{"compound": "Sc7AlN8", "space_group": "C2/m", "system": "under uniaxial strain of +2.4% in the [100] direction", "method": "SevenNet-0 (machine-learned potential)", "volume per atom [Å^3/atom]": 11.2}
{"compound": "K2OsCl5Br", "space_group": "I4mm", "system": "+1.5% biaxial strain in the (001) plane", "method": "DFT-PBE", "volume per atom [Å^3/atom]": 28.9}
{"compound": "Ti4S4Te3Se", "system": "sheet, +1.2% biaxial strain in its plane", "method": "DFT-PBEsol", "electron work function [eV]": 4.84}
{"compound": "SnGa4Se7", "space_group": "Pc", "system": "under uniaxial strain of +1% in the [001] direction", "method": "DFT-PBEsol", "electron effective mass m* [m_0]": 0.25}
{"compound": "InGaSb2", "space_group": "P3m1", "method": "DFT (LDA)", "volume per atom [Å^3/atom]": 30.7}
{"compound": "anti-CdCl2-type caesium oxide", "space_group": "R-3m", "method": "PET-MAD-S 1.6 (machine-learned potential)", "remark": "doubtful: it relaxed to a cell whose proportions differ from the given one's by over 8%", "frequency of the lowest Γ-point optical mode (negative values denote imaginary frequencies) [cm^-1]": 54.04}
{"compound": "CsAu3Se2", "space_group": "P-3m1", "system": "-2.25% biaxial strain in the (10-10) plane", "method": "DFT-PBEsol", "elastic strain energy [meV atom⁻¹]": 1.472, "mean biaxial stress (tension positive) [GPa]": -0.371}
{"compound": "In6AlBN8", "space_group": "P-42m", "method": "DFT-PBEsol", "crystallographic density D_x [g/cm³]": 6.585, "mean nearest-neighbour (NN) spacing [Å]": 1.918, "unit-cell parameter a [Å]": 4.726, "length of lattice vector c [Å]": 9.470, "⟨d⟩ from the Al site to its 4 NNs [Å]": 1.918}
{"compound": "Mg2Mn3O8", "space_group": "Pmn2_1", "method": "PBE+U", "formation energy [eV atom⁻¹]": -2.26}
{"compound": "β-germanium nitride", "space_group": "P6_3/m", "method": "DFT-PBEsol", "volume per atom [Å^3/atom]": 12.4}
{"compound": "FeCoNi", "space_group": "Imm2", "method": "DFT (LDA)", "volume per atom [Å^3/atom]": 10.2}
{"compound": "WMoO6", "space_group": "P4mm", "system": "biaxially strained by -0.8% in the (001) plane", "method": "DFT-PBEsol", "elastic strain energy [meV atom⁻¹]": 2.560, "mean biaxial stress (tension positive) [GPa]": -3.408}
{"compound": "SnSi2C3", "space_group": "I-4m2", "system": "+2.4% biaxial strain in the (001) plane, other dimensions held", "method": "DFT-PBEsol", "electron effective mass m* [m_0]": 0.30}
{"compound": "MnFePtCo", "space_group": "P4mm", "system": "under uniaxial strain of -4.5% in the [001] direction", "method": "DFT-PBEsol", "magnetic moment [Bohr magnetons per atom]": 2.16}
{"compound": "HfSnO4", "space_group": "P-4m2", "system": "constrained to the HfTiO4 lattice", "method": "DFT-PBEsol", "orientationally averaged effective hole mass (harmonic average) [m_0]": 1.335}
{"compound": "2H-tin disulfide", "system": "biaxially strained by +1.2% in the (0001) plane", "method": "PBE+D3(BJ)", "frequency of the lowest Γ-point optical mode (negative values denote imaginary frequencies) [cm^-1]": 195.4, "relative permittivity ε_r (electronic contribution, averaged over directions)": 8.270, "expt.": "unstrained SnS2 (P-3m1): electronic permittivity 5.7 (along c)"}